Simulation summary

rubidium hexabromotitanate(IV) [Fm-3m] | PBE | theoretical min. direct gap 1.54 eV
MgSm2N2S [P4/nmm] | a learned potential, on a structure that the potential relaxed and DFT didn't | mean atomic volume of the structure optimised with a machine-learned potential and not with DFT 16.19 A^3/atom | E_f (MLIP energy and geometry, not DFT-relaxed) -1.653 eV/atom | MLIP energy above competing phases (MLIP-relaxed structure, no DFT relaxation) 37 meV per atom
RbAlSe2O8 [P-3m1] | DD-r²SCANH with spin-orbit coupling | energy by which the lowest direct gap exceeds the band gap with the DD-r2SCANH functional 0.05 eV
CdLiCsTe2 [I-4m2] | r²SCAN+rVV10 | calculated density 5.05 g/cc | decomposition energy (negative if stable) -48 meV per atom | E_coh per atom 2.81 eV/atom
Zr2MgH6 [R-3m] | r²SCAN | atomic volume 9.0 A^3/atom
Ti7Be3N9 [P3m1] | r²SCAN | calculated density 4.83 g/cc | E_coh per atom 6.30 eV/atom | density of states at the Fermi energy 0.348 per eV per atom
PH5Cl4 [Cc] | r²SCAN+D4 | total magnetic moment per atom 0.00 μ_B/atom
CoCs4O2Te [Cmmm] | r²SCAN | calculated density 3.54 g/cc | E_coh per atom 3.18 eV/atom
RhZnSr3O6 [R-3c] | r²SCAN (remark: the magnetic order is undecided) | largest atomic magnetic moment 0.49 μB | magnetisation μ0M 0.08 T | absolute spin polarisation at the Fermi level 100 % [observed: ordered moment 0.7 μB (for Rh, by neutron diffraction, on a powder)]
Na(HF)2F·H2O [Cc] | HSE06 | theoretical band gap Eg 8.05 eV
Cs2Sn2S5 [C2] | r²SCAN+rVV10 (remark: with a line 92% as strong at 305 cm⁻¹) | strongest IR peak position 385 cm⁻¹
Mg2LiSi [Cmcm] | PBE | atomic volume 20.5 A^3/atom
bromine monochloride [P1] | r²SCAN+rVV10 | formation energy per atom -0.05 eV/atom
CrAlO3 [R-3] | r²SCAN+rVV10 | atomic volume 9.0 A^3/atom
PrLi2Sb2 [P4/nmm] | r²SCAN+rVV10 (remark: 4f moments left out) | total magnetic moment per atom 0.00 μ_B/atom
Be2Cu5Y3Si5 [Imm2] | PBE | elastic modulus (E) 181 GPa
Bi2LaTe2F2 [R-3m] | r²SCAN+rVV10 | calculated density 7.48 g/cc | decomposition energy (negative if stable) 32 meV per atom | E_coh per atom 4.34 eV/atom
thallium bismuth sulfide [R-3m] | r²SCAN | atomic volume 27.3 A^3/atom [observed: volume 26.59 Å³/atom (295 K, diffraction)]
PtK2At6 [P2_1/c] | r²SCAN+rVV10 | atomic volume 39.5 A^3/atom
Li2Fe3RuO8 [Cc], transition: Néel | r²SCAN+U fit to orders | mean-field Néel temperature T_N from energy mapping 376 K | paramagnetic Curie temperature θp by total-energy mapping of magnetic orders -595 K
Ni2MgCl6 [C2/m] | r²SCAN+U | atomic volume 21.9 A^3/atom
Ru4Si3Te [R3], non-spin-polarized | r²SCAN | calculated density 8.90 g/cc | E_coh per atom 5.44 eV/atom | density of states at the Fermi energy 0.79 per eV per atom
Ba2FeP2 [Ibam] | r²SCAN+rVV10 | calculated density 4.74 g/cc | decomposition energy (negative if stable) 75 meV per atom | E_coh per atom 4.27 eV/atom | density of states at the Fermi energy 0.12 per eV per atom
BeBrF [C222_1] | r²SCAN+rVV10 | energy per unit area required to peel a layer from the bulk 12.3 meV Å⁻²
Y2Mn4O7 [C2/m], double counting: following, kelvin: 600 | PBEsol+DMFT at 600 K | spectral weight on magnetic ions normalised to the total at the poorer edge of the DMFT energy gap, assigned 0 if there is no gap or a broad band sets it 0.0 % | mean long-time local moment on manganese in dynamical mean-field theory 4.8 μB
Pd2Fe5O12 [P-1] | r²SCAN+U | formation energy per atom -1.17 eV/atom
Cu2B2S3 [C2/m] | r²SCAN | theoretical band gap Eg 2.00 eV
ordered NiGe0.5Si0.5 [P2_1/m] | PBE | formation energy per atom -0.40 eV/atom
Co2La [P6/mmm] | r²SCAN | atomic volume 19.8 A^3/atom
Cr2CsF6 [Imma] | r²SCAN+U | formation energy per atom -3.00 eV/atom
CoLaC2 [Cc] | r²SCAN | calculated density 6.82 g/cc | decomposition energy (negative if stable) -65 meV per atom | E_coh per atom 6.28 eV/atom | density of states at the Fermi energy 0.08 per eV per atom
HfHgCu2Te4 [P-42m] | r²SCAN+rVV10 | atomic volume 28.9 A^3/atom